luzonite (Cu3AsS4), at 6 GPa
functional: DFT-LDA
computed electronic band gap: 0.0 eV
experiment: Cu3AsS4 (I-42m) at ambient pressure: band gap = 1.2 eV

tetragonal Al2Zr2TeSe (P4mm, no. 99)
functional: revTPSS
computed electronic band gap: 0.0 eV

orthorhombic scandium gold tin sulfide ScAuSnS4 (Imma, no. 74)
functional: HISS
computed electronic band gap: 1.1 eV

trigonal silver gallium sulfide AgGaS2 (P3m1, no. 156), -1.5% uniaxial strain along [11-20]
functional: HISS
computed electronic band gap: 2.1 eV
experiment: unstrained AgGaS2 (chalcopyrite, I-42d): band gap = 2.69 eV (300 K, direct)

cytosine monohydrate (C4H7N3O2) (P21/c)
functional: HSE06+D3
computed electronic band gap: 4.6 eV

monoclinic gold chloride AuCl3 (P21/c, no. 14), at 4 GPa
functional: mBJ
computed electronic band gap: 1.7 eV

tetragonal magnesium zinc oxide MgZnO2 (I-42d, no. 122), +1.5% biaxial strain in the (001) plane, other dimensions held
functional: DD-RSH-CAM
computed electronic band gap: 5.2 eV
experiment: MgZnO2 (alloy, P63mc): band gap = 4.5 eV (film)

monoclinic Pb7S5Se2 (C2/m, no. 12), +3% biaxial strain in the (001) plane
functional: HSE06 hybrid DFT
computed electronic band gap: 0.6 eV

monoclinic Sc2GeO5 (C2/c, no. 15), +1% uniaxial strain along [010]
functional: AM05
computed electronic band gap: 4.3 eV

L10 VRh, at 3 GPa
functional: AM05
computed electronic band gap: 0.0 eV

B2 TiRu, +1.5% uniaxial strain along [111]
functional: HSE06 hybrid DFT
computed electronic band gap: 0.0 eV
experiment: unstrained TiRu (B2, Pm-3m): band gap = 0 eV (a metal, no gap)

BaInVF6 (P312)
functional: HSE06 hybrid DFT
computed electronic band gap: 3.6 eV

trigonal Pt2PdFe3 intermetallic (P3m1, no. 156)
functional: HSE12
computed electronic band gap: 0.0 eV

TaMoCr2C2 (Pm)
functional: rMS-RPBEl
computed electronic band gap: 0.0 eV

tetragonal europium gold zinc germanide EuAuZn2Ge (I4mm, no. 107)
functional: HSE06 hybrid DFT
computed electronic band gap: 0.0 eV

Cu5Zn2Ga (I4/mmm)
functional: vdW-DF
computed electronic band gap: 0.0 eV

tetragonal Ca3Cu2O4Cl2 (I4/mmm, no. 139), +1% biaxial strain in the (100) plane
functional: DFT-LDA
computed electronic band gap: 0.0 eV
experiment: unstrained Ca3Cu2O4Cl2 (I4/mmm): band gap = 1.4 eV (single crystal, 77 K, scanning tunnelling spectroscopy)

tetragonal indium oxide InO (P41212, no. 92)
functional: HSE06 hybrid DFT
computed electronic band gap: 3.5 eV

monoclinic C22H16N2 (P21/c, no. 14), at 2 GPa
functional: HSE06+D3
computed electronic band gap: 2.6 eV

rhombohedral indium aluminum oxide InAlO3 (R3c, no. 161)
functional: HSE06 hybrid DFT
computed electronic band gap: 4.1 eV

Ca3HfTiO7 (I4mm)
functional: DD-PBE0
computed electronic band gap: 3.6 eV

tetragonal rubidium titanium tungsten nitride Rb2TiWN4 (I-4, no. 82), +2% biaxial strain in the (001) plane
functional: HISS+SOC
computed electronic band gap: 3.2 eV

monoclinic Na2MgZrSeS3 (C2/m, no. 12), C2/m order with 50% unlike pairs
functional: HSE06 hybrid DFT
computed electronic band gap: 1.9 eV

monoclinic Au2C2N2SeS (Pm, no. 6)
functional: HSE06 hybrid DFT
computed electronic band gap: 2.8 eV